Simulation summary

Q: What does DFT-r2SCAN give for hexagonal trimanganese silicide (Mn3Si) [#194]?
A: The mean atomic volume is 12.6 Å³ per atom.
When Mn3Si (Fm-3m) is measured, the volume is 11.71 Å³/atom (diffraction).

Q: What does DFT-r2SCAN give for monoclinic GeS4Tl4 [#9]?
A: The ΔE_f is -0.51 eV/atom.

Q: What does r²SCAN+D4 give for monoclinic ClFS [#4]?
A: The ΔE_f is -0.69 eV/atom.

Q: What does r²SCAN+U+rVV10 give for CsTiBr4 [Cmcm]?
A: The highest magnetic moment on any atom is 0.88 μ_B, the saturation magnetization is 0.00 T and the lowest energy among non-FM spin configurations, referenced to FM is -10 meV per magnetic atom.

Q: What does DFT-HSE06 give for tetragonal AcLiO4Ti [#82]?
A: The total magnetic moment per atom is 0.00 Bohr magnetons per atom.

Task: estimate the DFT-r2SCAN result for hexagonal Rh3Sn [#194].
Answer: mean atomic volume 15.1 Å³ per atom

Q: What does DFT-r2SCAN give for triclinic Ge2P2Zn [#1]?
A: The mean atomic volume is 20.5 Å³ per atom.

Q: What does G0W0 with the Bethe-Salpeter equation (from r²SCAN) give for Lu2NbO5(OH) [P-1]?
A: The lowest zero-momentum exciton energy E_X (G0W0/BSE) is 4.61 eV and the calculated binding energy of the exciton associated with the optical gap is 1.02 eV.

Task: estimate the DFT-HSE06 result for rhombohedral STe2Y2 [#166].
Answer: calculated band gap 1.11 eV

Task: estimate the DFT-r2SCAN result for triclinic Mg2N3Nb [#2].
Answer: total magnetic moment per atom 0.00 Bohr magnetons per atom

Task: estimate the r²SCAN+rVV10 result for triclinic Ba5F7HTe2 [#1].
Answer: volumetric mass density 5.20 g/cm^3, energy relative to competing phases 108 meV atom⁻¹ and energy of cohesion 4.93 eV/atom

Q: What does DFT-HSE06 give for tetragonal GeO4Si [#82]?
A: The calculated band gap is 6.78 eV.

Task: estimate the DFT-HSE06 result for Cs2SnSe3 [Cmcm].
Answer: calculated band gap 1.33 eV

Q: What does DFT-r2SCAN give for cubic Li5PdSb2 [#224]?
A: The mean atomic volume is 16.7 Å³ per atom.

Task: estimate the DFT-HSE06 result for fergusonite lutetium niobate.
Answer: calculated E_g (direct) 5.41 eV, volumetric mass density 7.73 g/cm^3 and energy relative to competing phases -90 meV atom⁻¹

Q: What does r²SCAN+U give for Be3MnO4 [P-43m]?
A: The mean atomic volume is 8.4 Å³ per atom.